compound, space group, system, functional, remark, result, measured
NaRhO2, #166, -, PBE, -, average electron speed at the Fermi level 1.508 10⁵ m/s, -
Zr4S2Se3Te3, #156, -, r²SCAN+rVV10, doubtful: the gap is so narrow that the bands may be crossed or inverted, calculated band gap 0.12 eV, -
α-Sn, -, external pressure of 6 GPa, LDA, -, volume per atom 30.6 Å^3/atom, Sn (Fd-3m) at ambient pressure: volume 34.19 Å³/atom (diffraction)
RhCu, #187, -, r²SCAN+rVV10, -, ΔE_f 0.09 eV per atom, -
TiWO5, #26, -, PET-OMAD-S (machine-learned potential), -, frequency of the lowest Γ-point optical mode (negative values denote imaginary frequencies) 11.53 cm⁻¹, -
PbSc2B2S7, #155, -, vdW-DF-cx, doubtful: it includes the strain energy of another functional's geometry, ΔE_f -0.93 eV per atom, -
RuCoNiAl6, #164, "ordered, space group P-3m1, 33% unlike pairs", PBEsol, -, volumetric mass density 4.578 g cm⁻³; mean nearest-neighbor separation 2.436 Å; lattice parameter a 4.014 Å; lattice constant c 19.79 Å, -
β-WP2, -, -, PBEsol, doubtful: it includes the strain energy of another functional's geometry, structural energy difference relative to the C2/m form -5.10 meV atom⁻¹, -
Cd2Zn3S5, R3m, -2% biaxial strain in the (11-20) plane, PBEsol, -, hole effective mass m_h* harmonically averaged over directions 0.414 m0; strain energy per atom 6.303 meV atom⁻¹; mean in-plane stress σ_∥ (positive = tensile) -2.175 GPa, -
PtCo, C2/m, -, MACE-MPA-0 (machine-learned potential), -, frequency of the lowest Γ-point optical mode (negative values denote imaginary frequencies) 77.02 cm⁻¹, -
Fe7Ge4, P-6m2, -, AM05, doubtful: it includes the strain energy of another functional's geometry, ΔE_f -0.06 eV per atom, -
Rb3K3Ag2O2, #115, -, PBE+D4, -, volume per atom 33.3 Å^3/atom, -
Cd2Os2O7, Fd-3m, -2% uniaxial strain along [111], PBEsol, -, volume per atom 11.9 Å^3/atom, -
InGa4Sb5, #82, -, PBEsol0, -, calculated band gap 1.27 eV, -
TaMoSe4, #187, uniaxial strain ∥ [11-20]: +1%, rev-vdW-DF2, -, calculated band gap 0.00 eV, -
ReVS2Se2, #187, -, revPBE, -, total magnetic moment per atom 0.20 μ_B/atom, -
In4Ga4P5As3, #8, "ordered, space group Cm, 58% unlike pairs", PBE, -, volume per atom 24.6 Å^3/atom, -
Cs2AuSbCl6, P4/mmm, -, PBEsol, -, lattice parameter a 5.224 Å; lattice constant c 11.08 Å; volumetric mass density 4.380 g cm⁻³; mean nearest-neighbor separation 2.797 Å, -
BaSrTi2O6, #99, uniaxial strain ∥ [100]: -1.2%, PBEsol, -, calculated band gap 1.82 eV, "BaSrTi2O6 (alloy, Pm-3m): band gap 3.46 eV (film, optical absorption edge)"
Cr3MnSe4, #10, "uniaxial ε_[100] = +3.6%, ε_⊥ = 0", PET-OMat-S (machine-learned potential), -, strain energy per atom 6.030 meV atom⁻¹; uniaxial stress σ (positive in tension) 2.984 GPa, -
Ta4NbC5, #166, -, optB88-vdW, -, density of electronic states g(E) within roughly 0.2 eV on either side of the Fermi level 0.343 states/eV per atom, -
Hf2VSe6, -, "sheet, -1% biaxial strain in its plane", WC, -, density of electronic states g(E) within roughly 0.2 eV on either side of the Fermi level 0.512 states/eV per atom; spin polarisation of the electronic states near the Fermi level 82.42 %; maximum atom-resolved spin moment 1.194 μB, -
Na2PdO6, #148, -, PBE, -, ΔE_f -0.55 eV per atom, -
FeGeSi, #46, ferromagnetic order, PBEsol, -, ΔE_f -0.26 eV per atom, -
TaRu3, #221, uniaxial strain ∥ [110]: +0.5%, PET-OMat-S (machine-learned potential), -, strain energy per atom 0.347 meV atom⁻¹; uniaxial stress σ (positive in tension) 1.493 GPa, -
PbCdSe2, #166, -, SevenNet-0 (machine-learned potential), -, bulk elastic modulus 55 GPa, -
NaGaSe2, #140, -, PBEsol, -, electron effective mass m* 0.32 m0, -
Li2Pt, #194, -, MACE-MPA-0 (machine-learned potential), -, volume per atom 13.7 Å^3/atom, Li2Pt (P6/mmm): volume 13.46 Å³/atom (diffraction)
RbNbO3, P4mm, -, PBEsol, -, bulk elastic modulus 59 GPa, -
HfTiS4, -, sheet, PBE, -, E_vac − E_CBM 5.64 eV, -
HfZrGeSiSe8, I-4, -, PBE, -, volume per atom 22.9 Å^3/atom, -
SbAgSn2Al2, #187, -, PBE, "doubtful: the k-mesh, or the interpolation on it, may be too coarse", density of electronic states g(E) within roughly 0.2 eV on either side of the Fermi level 0.386 states/eV per atom, -